MoTaS2Se2 [P3m1, #156], neutral Se vacancy (next to 3 Mo), periodic cell with 24 atoms by LDA (remark: doubtful: the average over energy may be far from the value at the Fermi level itself, and can even change the other way) -> density of states within about 0.4 eV of the Fermi level 0.483 states/eV per atom
PbAs2O6 [P-31m] by PBE -> lattice constant a 4.976 Å, lattice constant c 5.561 Å, density 6.309 g/cm³, mean distance to the nearest neighbour 1.952 Å, mean distance from As to its 6 nearest neighbours 1.873 Å; vs expt.: a = 4.87, c = 5.49 Å (PbSb2O6 type), density 6.42 g/cm³ (288 K)
(1 1 0)-oriented c-Si surface, H-passivated thin film, t = 7.7 Å by HSE06@PBE -> calculated smallest direct gap 1.881 eV; vs expt.: bulk Si (Fd-3m): smallest direct gap 3.4 eV (300 K)
ZrO2 [P42/nmc], (100) surface, 5.4 Å film by HSE06@PBE -> calculated smallest direct gap 4.496 eV; vs expt.: ZrO2 (tetragonal, P42/nmc): smallest direct gap 5.87 eV (film, nanostructure, 5 nm layers in Al2O3 nanolaminate, Al2O3 absorption subtracted, optical transmission and reflection)
orthorhombic OsB2, Fe incorporated on the Os sublattice, 1 of 8 replaced by PBE -> density of states within about 0.4 eV of the Fermi level 0.259 states/eV per atom
ZnMgGeO4 [C2/m, #12] by PBE -> formation energy -1.9 eV/atom
wurtzite HgS [P63mc] by r²SCAN+D4 (remark: doubtful: it includes the strain energy of another functional's geometry) -> formation energy -0.2 eV/atom; vs expt.: HgS (P3121): formation enthalpy -58.2 kJ/mol (298 K, red form)
ordered PdGe0.5Si0.5 [Pmc21, #26] by PBE -> bulk modulus 135 GPa
Al, slab cut parallel to the (001) plane, ca. 10 Å thick, outermost aluminum exchanged for nickel by rSCAN (remark: doubtful) -> density of states within about 0.2 eV of the Fermi level 0.466 states/eV per atom
Ba2TiMnSb4 (barium titanium manganese antimonide) [I-4m2, #119], (1 0 0) facet, 11.1 Å thin film by r2SCAN (remark: doubtful) -> density of states within about 0.2 eV of the Fermi level 0.449 states/eV per atom, spin polarisation near the Fermi level -55.52 %, largest spin moment on one atom 4.035 μB
Cu-Al compound CuAl [R-3m, #166] by PET-MAD-S 1.6 (machine-learned potential) -> volume 13 Å³/atom; vs expt.: CuAl (C2/m): volume 14.03 Å³/atom (diffraction)
In5AlP2As4 [Pm] by WC -> calculated gap between filled and empty levels 0.076 eV
Ag [Fm-3m, #225] by EAM (force field) -> volume 17 Å³/atom; vs expt.: volume 16.87 Å³/atom (diffraction)
In4AlGa3O12 (indium aluminum gallium oxide) [R3, #146] by r2SCAN (remark: doubtful: it includes the strain energy of another functional's geometry) -> energy of mixing from InAlO3 and InGaO3 in the R3c structure 3.213 meV/atom
(0 0 1)-oriented B1 BaS surface, 19.3 Å thin film by PBE+D3(BJ) -> surface energy 0.5 J/m2
Ca4PSbO [I4mm, #107] by HSE06@PBE -> calculated widest gap near the Fermi level 1.966 eV, calculated gap between filled and empty levels 1.966 eV
TaNbO5 [P21/m], (010) surface, 5.7 Å film by HSE06@PBE -> electron affinity 3.2 eV
(1 0 1)-oriented ThCr2Si2-type Fe2BaAs2 surface, 3.8 Å thin film by CHGNet 0.3.0 (machine-learned potential) -> surface energy 0.6 J/m2
Mg2STe [Cm], (010) surface, 8.7 Å film by HSE06 -> electron affinity 3.0 eV
Hf2TiCN2 [Imm2], neutral C-on-N antisite (site 2 of 2), 30-atom cell by r2SCAN -> density of states within about 0.4 eV of the Fermi level 0.281 states/eV per atom
ordered Si0.5Sn0.5 [P3m1, #156], neutral Si interstitial, Si-rich limit, 24-atom supercell by SCAN (remark: doubtful: it includes the strain energy of another functional's geometry) -> formation energy 3.7 eV
HfCoNiSi2 (hafnium cobalt nickel silicide) [I-4m2, #119], neutral Ni-on-Co antisite, periodic cell with 25 atoms by PBEsol -> density of states within about 0.4 eV of the Fermi level 0.628 states/eV per atom, spin polarisation near the Fermi level -0.90 %, net spin moment of the cell 1.589 μB, largest spin moment on one atom 0.246 μB
VNbN2 [Cmc21], (110) surface, 11.8 Å film by LDA -> density of states within about 0.2 eV of the Fermi level 0.521 states/eV per atom
GaS (gallium sulfide), Fe incorporated on the Ga sublattice in a sheet, 1 of 18 replaced by PBE (remark: doubtful) -> ionization energy 5.6 eV
Ru-Ni compound RuNi [P4/mmm, #123], (1 0 1) facet, 4.2 Å thin film by PBE -> work function 5.1 eV
anti-CdI2-type Ti2O [P-3m1] by PBEsol -> density of states within about 0.2 eV of the Fermi level 0.367 states/eV per atom, mean Fermi velocity 3.725 10⁵ m/s
Os4Cd3Si3 (osmium cadmium silicide) [C2/m, #12], neutral Cd-on-Os antisite (next to 5 Cd, 4 Os and 4 Si), periodic cell with 30 atoms by r2SCAN -> mean outward shift of the defect site's first shell of neighbours 0.064 Å, largest shift of a host atom 0.196 Å
fcc Ir [Fm-3m], (001) surface, 3.8 Å film by optB86b-vdW (remark: doubtful: it includes the strain energy of another functional's geometry) -> surface energy 3.3 J/m2
MoWSSe3 [P3m1, #156], neutral S vacancy, supercell size: 24 atoms, reference: pure elements by rVV10 -> formation energy 3.4 eV
AgNaN2O4 [Cm, #8] by SevenNet-l3i5 (machine-learned potential) -> shear modulus (Hill average) 7.03 GPa, Young's modulus (Hill average) 18.63 GPa, Poisson's ratio (Hill average) 0.325
Cu2Mg Laves phase, Ni incorporated on the Cu sublattice, 1 of 16 replaced by PBE -> lattice constant a 7.036 Å, mean distance from the doped site to its 6 nearest neighbours 2.479 Å, change in volume per atom -0.587 %
Sc2O3 [P-3m1], (0001) surface, 5.5 Å film by PBEsol -> mean distance to the nearest neighbour 2.110 Å, distance between the film's outermost nuclei 4.052 Å, shortest distance between two atoms 2.044 Å